First-principles data

With PBE+D3(BJ), we obtain for MoS2 (R-3m) an average volume per atom of 16.8 Å³ per atom. In the lab, MoS2 (R3m) shows a volume of 17.68 Å³/atom (diffraction). Calculations on ordered W0.75Mo0.25C (Amm2) with MACE-MPA-0 (machine-learned potential) yield a Voigt–Reuss–Hill shear modulus of 227.4 GPa and an E_Hill of 585.5 GPa.